First-principles data

With PBEsol, we obtain for Ir2 P1 in Fm-3m a volume of 14.2 Å³ per atom. When it is measured, the volume is 14.19 Å³/atom (diffraction).
With RPBE, we obtain for B1 InN (remark: doubtful) a density of states within about 0.2 eV of the Fermi level of 0.018 states/eV per atom.
With r2SCAN, we obtain for B1 Ga1 P2 in R3m ((0001) biaxial strain, ε_∥ = -4.5%, ε_⊥ = 0) a calculated band gap of 0.00 eV.
With PET-OMat-S (machine-learned potential), we obtain for Ni6SiTe2 in I4mm a lowest optical phonon at the zone centre (negative if imaginary) of 74.66 cm⁻¹.
With PBE, we obtain for Ge3 S2 Se1 in I4/mmm a volume of 21.0 Å³ per atom.
Calculations on ordered Ta₀.₅Nb₀.₅N in P-6m2 (+1% biaxial strain parallel to (11-20)) with PBE yield a lattice constant a of 2.994 Å, a lattice constant c of 5.654 Å, a density of 11.52 g/cm³, a mean distance to the nearest neighbour of 2.221 Å, a shortest distance from N to its first shell of neighbours of 2.218 Å and a longest distance from N to its first shell of neighbours of 2.242 Å.
Calculations on MoSi2-type OsAl₂ (+0.8% biaxial strain parallel to (001)) with PET-OMAD-S (machine-learned potential) (remark: without LO-TO splitting) yield a highest zone-center phonon frequency of 447 cm⁻¹.
With r2SCAN, we obtain for hexagonal close-packed Tl a bulk modulus of 32 GPa. When it is measured, the bulk modulus is 37 GPa (298 K).